Calculated properties

1. tetragonal K$_{2}$PdH$_{4}$ [I4/mmm, no. 139]: HSE06 calculated E$_{g}$ 3.9 eV
2. NaSrAs [F-43m]: r2SCAN average volume per atom 31 Å³ per atom; vs expt.: NaSrAs (P-62m): volume = 27.04 Å³/atom (diffraction)
3. orthorhombic RbPbF$_{3}$ [Pna2$_{1}$, no. 33]: r2SCAN+rVV10 calculated minimum direct energy gap 4.18 eV
4. orthorhombic Te$_{2}$Cl [Pnma, no. 62]: r2SCAN+rVV10, Reuss's bound at 300 K Reuss bulk modulus K$_{R}$ at room temperature (r2SCAN) 17.5 GPa
5. LaRh2SnSi [P4/nmm]: r2SCAN D$_{calc}$ 8.42 g/cm³, formation energy ΔE$_{cp}$ relative to the most competing phases 34 meV/atom, cohesive energy 5.52 eV per atom, total density of states (TDOS) at E$_{F}$ 0.53 per eV per atom
6. Ca2BeP2 [Ibam]: LAK D$_{calc}$ 2.49 g/cm³
7. Tl2Mn3S4 [Ibam]: r2SCAN+rVV10 average volume per atom 23 Å³ per atom
8. tetragonal EuYBi [I4/mmm, no. 139]: r2SCAN+rVV10 average volume per atom 33 Å³ per atom
9. tetragonal CsRbZrI$_{6}$ [P$\bar{4}$n2, no. 118]: r2SCAN+rVV10 calculated E$_{g}$ 2.0 eV
10. tetragonal SrCaMg$_{2}$Si$_{2}$ [P4/nmm, no. 129]: HSE06 calculated minimum direct energy gap 0.19 eV
11. hexagonal HfReSi [P$\bar{6}$2m, no. 189]: r2SCAN D$_{calc}$ 13.89 g/cm³, formation energy ΔE$_{cp}$ relative to the most competing phases -226 meV/atom, cohesive energy 7.03 eV per atom, total density of states (TDOS) at E$_{F}$ 0.22 per eV per atom
12. orthorhombic W$_{2}$CoB [Cmcm, no. 63]: r2SCAN total magnetic moment per atom 0.0 μB per atom
13. HgZr2O4F2 [C2/m]: r2SCANh average volume per atom 15 Å³ per atom
14. hexagonal LaRh$_{3}$Si$_{2}$ [P6/mmm, no. 191]: r2SCAN D$_{calc}$ 8.39 g/cm³, total density of states (TDOS) at E$_{F}$ 0.23 per eV per atom
15. RaLaCo2O5 [C2/m]: r2SCAN+U E$_{f}$ -2.3 eV per atom
16. K4V2O7 [C2/m]: r2SCAN average volume per atom 17 Å³ per atom
17. Na2CoFeO4 [P2/m]: r2SCAN total magnetic moment per atom 0.0 μB per atom
18. monoclinic YMnFeO$_{4}$ [C2/m, no. 12]: r2SCAN D$_{calc}$ 4.93 g/cm³, formation energy ΔE$_{cp}$ relative to the most competing phases 29 meV/atom, cohesive energy 5.89 eV per atom
19. orthorhombic Sc$_{3}$RuC$_{4}$ [Immm, no. 71]: PBE total magnetic moment per atom 0.0 μB per atom
20. tetragonal Cs$_{2}$AgCuF$_{6}$ [I4/mmm, no. 139]: r2SCAN E$_{f}$ -2.2 eV per atom
21. Ti3Nb2BSb3 [P63/mcm]: r2SCAN E$_{f}$ -0.5 eV per atom
22. cubic LaAu [Pm$\bar{3}$m, no. 221]: PBE total magnetic moment per atom 0.0 μB per atom
23. CsLuO2 [I-42d]: r2SCAN total magnetic moment per atom 0.0 μB per atom
24. tetragonal Cs$_{2}$HgSnPo$_{4}$ [I$\bar{4}$2m, no. 121]: r2SCAN+rVV10 average volume per atom 41 Å³ per atom
25. rhombohedral Li$_{2}$FeO$_{4}$ [R$\bar{3}$, no. 148]: r2SCAN+U (remark: the magnetic order is undecided) total magnetic moment per atom 0.3 μB per atom
26. triclinic Ba$_{2}$P$_{2}$PoS$_{5}$ [P$\bar{1}$, no. 2]: HSE06 calculated E$_{g}$ 2.1 eV
27. orthorhombic K$_{2}$BiNbO$_{6}$ [Ima2, no. 46]: HSE06 calculated E$_{g}$ 0.9 eV
28. tetragonal Gd$_{2}$Mo$_{2}$O$_{7}$ [I4$_{1}$/a, no. 88]: r2SCAN+U total magnetic moment per atom 1.6 μB per atom; vs expt.: Gd2Mo2O7 (cubic pyrochlore, Fd-3m): saturation moment per atom = 1.436 μB (powder, 2.5 K, magnetisation)
29. tetragonal Sc$_{2}$TiPt$_{5}$ [I4/mmm, no. 139]: PBE average volume per atom 16 Å³ per atom
30. tetragonal InAlF$_{4}$ [P4/mbm, no. 127]: r2SCAN D$_{calc}$ 4.41 g/cm³, formation energy ΔE$_{cp}$ relative to the most competing phases 39 meV/atom, cohesive energy 4.75 eV per atom
31. monoclinic CsInSe$_{2}$ [C2/c, no. 15]: r2SCANh calculated minimum direct energy gap 3.10 eV, D$_{calc}$ 4.38 g/cm³
32. cubic Y$_{2}$CdO$_{4}$ [Fd$\bar{3}$m, no. 227]: HSE06 calculated minimum direct energy gap 4.11 eV